{"compound": "scandium cadmium indium oxide (ScCdInO4)", "space_group": "R3m, #160", "system": "neutral missing Cd atom, 28-atom cell, chemical potentials of the pure elements", "method": "SevenNet-l3i5 (machine-learned potential)", "formation energy [eV]": 4.25}
{"compound": "Y-Th compound YTh3", "space_group": "Pm-3m, #221", "system": "(1 1 1) surface, 11.5 Å thin film", "method": "PBEsol", "work function [eV]": 3.69}
{"compound": "2H-WSSe", "space_group": "P63mc", "system": "sheet, 3 layers", "method": "HSE06@PBE", "computed band gap [eV]": 0.85, "observed": "WSSe (P3m1): optical gap 1.9 eV (film, 1 layer, 0 K, photoluminescence)"}
{"compound": "Al2Ga5InP6Sb2", "space_group": "Fmm2, #42", "method": "r2SCAN", "computed band gap [eV]": 1.01}